Calculated properties

Formula  Symmetry  System  Functional  Remark  Result  measured
tetragonal strontium ruthenium copper oxide (Sr₂RuCuO₆)  I4/m, #87  -  DFT-PBEsol  -  heat of formation -1.75 eV atom⁻¹  -
rhombohedral magnesium manganese indium sulfide (MgMnIn₄S₈)  R3m, #160  Cl-for-S substitution (next to 3 In and 1 Mg), 1 in 16  DFT-r2SCAN  not the ground state  substitution energy E_sub 0.15 eV  -
AlB2-type CrB₂  P6/mmm, #191  -  DFT-HSE06  -  density of states within about 0.4 eV of the Fermi energy 0.173 states/eV per atom; spin polarisation near the Fermi level 16.19 %; highest spin moment of any atom 2.434 μB  ordered moment = 0.5 μB (hexagonal C32 (AlB2-type), single crystal, for Cr, neutron scattering)
hexagonal silver gold aluminum oxide (AgAuAl₂O₄)  P6̄m2, #187  -  HSE12s  -  calculated bandgap 1.65 eV  -
PdCuZnAl  P4mm  -  DFT-r2SCAN  -  density of states within about 0.2 eV of the Fermi energy 0.270 states/eV per atom; average v_F 10.78 10⁵ m/s  -
rhombohedral TlYSeTe  R3m, #160  neutral Y vacancy, 28-atom cell, from the pure elements  r2SCAN+SOC  doubtful: it includes the strain energy of another functional's geometry  formation energy E_f 6.88 eV  -
wolframite-type ScTaO4  P2/c  Y substituting for Sc, 1 in 4  r2SCAN+rVV10  -  calculated largest gap near E_F 4.689 eV; calculated occupied-unoccupied gap 4.689 eV  -
Fr2SnI4  I4/mmm  (100) surface, 15.3 Å film  DFT-HSE06  -  ionization potential (IP) 5.00 eV  -
monoclinic Ba₂GeO₂Te₂(010) surface  P2₁/m, #11  9.6 Å film  DFT-HSE06  -  E_vac − E_CBM 3.26 eV  -
AgInTe2  I-42d  -  DFT-HSE06  -  calculated largest gap near E_F 0.982 eV; calculated occupied-unoccupied gap 0.982 eV  band gap = 0.96 eV (chalcopyrite)
cubic Hf-Pd-Cu-In compound HfPdCuIn(110) surface  F4̄3m, #216  13.6 Å film  WC  doubtful: it includes the strain energy of another functional's geometry  surface energy 1.68 J/m2  -
NbW3Se8  Pmm2  As substituting for Se (site 2 of 4), 1 in 16  PET-MAD-S 1.6 (machine-learned potential)  doubtful: it includes the strain energy of another functional's geometry  substitution energy E_sub 1.18 eV  -